Calculated properties

Formula	Space group	Case	experimental value	Functional	Remark	Result
trigonal Sn₅Ge₇	P3	boron dopant on a germanium site (B(Ge)) (next to 4 Sn), on 1 of 21 sublattice sites	-	r2SCAN meta-GGA	-	unit-cell edge length a 7.304 Å; c-axis length 7.011 Å; average distance from the dopant site to its 4 nearest neighbors 2.294 Å; change in cell volume per atom -2.755 %
TaSe2	Cmcm	-	TaSe2 (2H, P63/mmc): density = 8.66 g/cm³	r2SCAN+D3(BJ)	-	unit-cell edge length a 3.449 Å; b 5.978 Å; c-axis length 12.97 Å; theoretical density 8.421 g cm⁻³; mean distance to the closest neighbouring atom 2.593 Å; average distance from Ta to its 6 nearest neighbors 2.593 Å
orthorhombic PtCuAl₆	Pmmm	-	-	r2SCAN meta-GGA	-	unit-cell edge length a 2.776 Å; b 5.621 Å; c-axis length 7.671 Å
rhombohedral GST124	R-3m	-	a = 4.25, c = 41 Å (selected-area electron diffraction)	r2SCAN meta-GGA	-	unit-cell edge length a 4.295 Å; c-axis length 39.26 Å
cubic La₆In₂NO	Fm-3m	zinc dopant on an indium site (Zn(In)), on 1 of 8 sublattice sites	-	r2SCAN meta-GGA	-	unit-cell edge length a 10.21 Å; average distance from the dopant site to its 12 nearest neighbors 3.589 Å; change in cell volume per atom -0.384 %
D022 TaAl3	I4/mmm	Be substituting for Al (site 1 of 2), 1 in 27	-	r2SCAN meta-GGA	-	unit-cell edge length a 3.818 Å; c-axis length 8.509 Å; average distance from the dopant site to its 12 nearest neighbors 2.774 Å; change in cell volume per atom -0.851 %
stannite Cu2ZnGeSe4	I-42m	Hg substituting for Zn, 1 in 4	-	r2SCAN meta-GGA	-	unit-cell edge length a 5.633 Å; c-axis length 11.16 Å; average distance from the dopant site to its 4 nearest neighbors 2.649 Å; change in cell volume per atom 1.706 %
hexagonal Pd₂AgZn₆	P-62m	-	-	r2SCAN meta-GGA	-	unit-cell edge length a 7.431 Å; c-axis length 2.744 Å; theoretical density 9.022 g cm⁻³; mean distance to the closest neighbouring atom 2.631 Å; closest atom–atom distance 2.568 Å
A15 triniobium aluminide	Pm-3n	tantalum dopant on a niobium site (Ta(Nb)), on 1 of 24 sublattice sites	-	r2SCAN meta-GGA	-	unit-cell edge length a 5.180 Å; average distance from the dopant site to its 14 nearest neighbors 2.999 Å; change in cell volume per atom 0.060 %
Mn₂NiO₈	-	freestanding sheet	-	r2SCAN meta-GGA	-	unit-cell edge length a 4.941 Å; out-of-plane distance between the outermost atoms 6.514 Å
monoclinic AlAsSe₃	C2/m	tellurium dopant on a selenium site (Te(Se)) (next to 2 Al and 1 As), on 1 of 18 sublattice sites	-	r2SCAN+D3(BJ)	doubtful	unit-cell edge length a 17.11 Å
GaAl5P3Sb3	Pmm2	-	-	r2SCAN meta-GGA	-	unit-cell edge length a 4.108 Å; b 12.42 Å; c-axis length 5.769 Å; theoretical density 3.740 g cm⁻³; mean distance to the closest neighbouring atom 2.460 Å; average distance from Al to its 4 nearest neighbors 2.506 Å
stannite Cu2HgGeTe4	I-42m	Zn substituting for Hg, 1 in 4	-	r2SCAN meta-GGA	-	unit-cell edge length a 6.153 Å; c-axis length 11.97 Å; average distance from the dopant site to its 4 nearest neighbors 2.696 Å; change in cell volume per atom -1.231 %
rhombohedral Ca₃Rh₈In	R3m	palladium dopant on a rhodium site (Pd(Rh)) (site 2 of 4), on 1 of 32 sublattice sites	-	r2SCAN meta-GGA	-	unit-cell edge length a 5.264 Å; c-axis length 25.90 Å; average distance from the dopant site to its 6 nearest neighbors 2.703 Å; change in cell volume per atom 0.229 %
rhombohedral Mg₂Pb₃S₃Se₂	R3m	-	-	HSE06 hybrid DFT	-	unit-cell edge length a 4.054 Å; c-axis length 50.63 Å; theoretical density 6.389 g cm⁻³; mean distance to the closest neighbouring atom 2.825 Å; closest atom–atom distance 2.711 Å
RhPtCu6	P4/mmm	Ni substituting for Rh, 1 in 4	-	r2SCAN meta-GGA	-	unit-cell edge length a 3.661 Å; c-axis length 7.285 Å; average distance from the dopant site to its 12 nearest neighbors 2.539 Å; change in cell volume per atom -0.913 %
tetragonal La₂NiCu₃Si₄	P-4m2	iron dopant on a copper site (Fe(Cu)) (site 1 of 3), on 1 of 9 sublattice sites	-	DFT (PBEsol)	-	unit-cell edge length a 4.097 Å; c-axis length 9.724 Å; average distance from the dopant site to its 4 nearest neighbors 2.288 Å; change in cell volume per atom -0.391 %
cubic Ni₆In₂C	Fm-3m	-	-	r2SCAN meta-GGA	-	unit-cell edge length a 7.519 Å
monoclinic Ga₂AlNAs₂	Cm	-	-	r2SCAN meta-GGA	-	unit-cell edge length a 12.36 Å; b 3.741 Å; c-axis length 5.197 Å
orthorhombic CoNiB	Fdd2	iron dopant on a cobalt site (Fe(Co)), on 1 of 8 sublattice sites	-	r2SCAN meta-GGA	-	unit-cell edge length a 7.874 Å; b 9.293 Å; c-axis length 6.086 Å; average distance from the dopant site to its 4 nearest neighbors 2.080 Å; change in cell volume per atom 1.181 %
tetragonal ZrPt₅Zn₄	P4/mmm	-	-	r2SCAN meta-GGA	-	unit-cell edge length a 2.907 Å; c-axis length 17.58 Å
tetragonal Hf₅BN₄	I4/m	-	-	r2SCAN meta-GGA	-	unit-cell edge length a 7.261 Å; c-axis length 4.567 Å
MnFe2Si	Fm-3m	Zn substituting for Mn, 12.5% Zn	-	DFT (PBEsol)	-	unit-cell edge length a 5.522 Å; average distance from the dopant site to its 8 nearest neighbors 2.428 Å; change in cell volume per atom 0.111 %
PtNi4	I4/m	-	-	r2SCAN meta-GGA	-	unit-cell edge length a 5.677 Å; c-axis length 3.601 Å